Simulation summary

Calculations on La2Sn2O7 (Fd-3m) with PBEsol yield a lattice parameter a of 10.70 angstrom, a density of 6.803 g/cm3, a ⟨d_NN⟩ of 2.149 angstrom, a shortest La nearest-neighbour distance of 2.316 angstrom and a largest La–ligand distance in the first coordination shell of 2.608 angstrom. In experiments on it, a = 10.697 Å (cubic pyrochlore, powder XRD). With r2SCAN, we obtain for cubic GeIn (Pm-3m) a density of states within about 0.2 eV of the Fermi energy of 0.484 states/eV per atom and an avg. Fermi velocity v_F of 12.74 10⁵ m/s. Calculations on Ni (Fm-3m) with LDA (VWN) (remark: doubtful: the average over energy may be far from the value at the Fermi level itself, and can even change the other way) yield a density of states within about 0.4 eV of the Fermi energy of 2.171 states/eV per atom. Calculations on orthorhombic Ta₂O₅ (Pbam) (sheared by +3.6% between the [100] and [010] axes) with PBEsol yield an E_strain of 2.116 meV per atom and a shear stress component of 1.071 GPa. With PET-OMat-S (machine-learned potential), we obtain for jacutingaite-type Pd₂HgSe₃ a single-crystal elastic constant C44 of 12.46 GPa, a Poisson's ratio ν_H in the Hill approximation of 0.342, a v_L (polycrystal) of 2.816 km s⁻¹, a S-wave velocity of the polycrystalline material of 1.379 km s⁻¹ and an elastic Debye temperature θ_D of 164.6 K. With r2SCAN, we obtain for Sn9Si3O16 (C222) (-1.5% biaxial strain in the (001) plane) a lattice parameter a of 11.58 angstrom, a unit-cell edge length b of 11.80 angstrom, a lattice parameter c of 5.760 angstrom, a density of 5.947 g/cm3, a ⟨d_NN⟩ of 1.908 angstrom and a shortest Si nearest-neighbour distance of 1.747 angstrom. With PBEsol, we obtain for monoclinic PtNi₃Ge₄ (Pm) a lattice parameter a of 5.422 angstrom, a unit-cell edge length b of 3.503 angstrom, a lattice parameter c of 5.861 angstrom, a density of 9.869 g/cm3, a ⟨d_NN⟩ of 2.365 angstrom and an angle β between the conventional lattice vectors a and c of 90.18 deg. With PBE, we obtain for monoclinic Cu₂CoSnS₄ (C2) (with the lattice vectors of Cu₂CoSnSe₄) a ⟨d_NN⟩ of 2.425 angstrom and a S-site bond length averaged over the 4 nearest neighbours of 2.471 angstrom. Calculations on orthorhombic ZnSiO₃ (Pnma) with PBE yield a volume of 8.6 Å3/atom. Experiment gives ZnSiO3 (C2/c) a volume of 11.05 Å³/atom (diffraction). Calculations on rhombohedral CdAg₄Sb₂ (R-3m) with PBE yield a formation energy of 0.07 eV/atom. Calculations on tetragonal Ti₃Pt₂NiGe₃ (I-4m2) (+2.4% biaxial strain parallel to (001)) with r2SCAN yield an E_strain of 11.84 meV per atom and a mean in-plane stress σ_∥ (positive = tensile) of 4.789 GPa. Calculations on In3GaP3As (R3m) (-1% biaxial strain in the (0001) plane) with PBEsol yield a volume of 24.4 Å3/atom. With TPSS, we obtain for rhombohedral KYS₂ (R-3m) a formation energy of -1.99 eV/atom. Calculations on orthorhombic ordered Cd₀.₅Mg₀.₅S₀.₇₅Te₀.₂₅ (Pmmm) with LDA yield a formation energy of -0.93 eV/atom. With Stillinger-Weber (force field), we obtain for 8H-ZnS (under uniaxial strain of +1.5% in the [0001] direction) a volume of 19.8 Å3/atom. Experimentally, unstrained ZnS (8-layer polytype, P63mc) has a volume of 19.71 Å³/atom (diffraction). Calculations on hexagonal ordered LaNi₄Al₀.₅Ga₀.₅ (P-6m2) with LDA yield a volume of 14.0 Å3/atom. With LDA, we obtain for monoclinic ordered In₀.₅Sc₀.₁₂₅Al₀.₃₇₅N (Cm) (remark: doubtful: it includes the strain energy of another functional's geometry) a formation energy of -0.93 eV/atom. Calculations on monoclinic VNb₂TaO₈ (P2/m) (under uniaxial strain of +1% in the [100] direction) with PBE (remark: doubtful) yield a magnetic moment of 0.01 μ_B/atom. With LDA, we obtain for monoclinic GaYN₂ (Cm) a volume of 13.9 Å3/atom. With LDA, we obtain for trigonal CaGaGeH (P3m1) (-1% biaxial strain parallel to (0001)) an E_strain of 2.010 meV per atom and a mean in-plane stress σ_∥ (positive = tensile) of -1.996 GPa. Calculations on L12 Pt3Ga (Pm-3m) (+1.5% uniaxial strain along [001]) with revTPSS yield a volume of 14.8 Å3/atom. As measured, unstrained Pt3Ga (P4/mbm) has a volume of 14.76 Å³/atom (diffraction). With HSE06@PBE, we obtain for wurtzite AlSb (P63mc) (+2% biaxial strain in the (10-10) plane) (remark: doubtful: the k-points may have missed a band edge, or a crossing of bands) a calculated E_g of 1.43 eV. As measured, unstrained AlSb (F-43m) has a band gap of 1.62 eV (300 K). Calculations on Pb2SnTiO6 (P4/mmm) with PBEsol yield a density of 8.774 g/cm3, a ⟨d_NN⟩ of 2.131 angstrom, a lattice parameter a of 4.010 angstrom, a lattice parameter c of 7.967 angstrom and a Pb-site bond length averaged over the 12 nearest neighbours of 2.830 angstrom. Calculations on trigonal Sr₃ZrTi₂O₉ (P-3m1) (sheared by +0.75% between the [11-20] and [0001] axes) with MACE-MPA-0+D3(BJ) (machine-learned potential) yield an E_strain of 0.245 meV per atom and a shear stress component of 0.817 GPa.